Simulation summary

C15H10Cl3NO2 [P-1, No. 2] / DFT-HSE06 / calculated Eg (direct): 3.51 eV / calculated E_gap with SO coupling: 3.43 eV
AcUZrO6 [P-31c, No. 163] / DFT-HSE06 / calculated Eg (direct): 3.81 eV
K3LiU2S6 [C2/m, No. 12] / DFT-HSE06 / calculated Eg (direct): 2.39 eV
Pb2Ti4O9F2 [C2/m] / DFT-HSE06 / calculated Eg (direct): 4.08 eV / calculated E_gap with SO coupling: 3.73 eV / calculated lowest direct bandgap including spin-orbit interaction: 4.06 eV [observed: optical gap = 3.0 eV (at an unstated temperature, by diffuse reflectance spectroscopy)]
Ca2ScF7 [P21/c] / DFT-HSE06 / calculated Eg (direct): 9.09 eV / calculated E_gap with SO coupling: 9.05 eV
Li2V3O6 [P1, No. 1] / DFT-HSE06 / calculated Eg (direct): 2.09 eV
PbUBr6 [C2/c, No. 15] / r²SCAN+rVV10 / calculated Eg (direct): 1.04 eV / calculated E_gap with SO coupling: 0.75 eV
KLi6RhO6 [R-3m] / DFT-HSE06 / calculated Eg (direct): 1.40 eV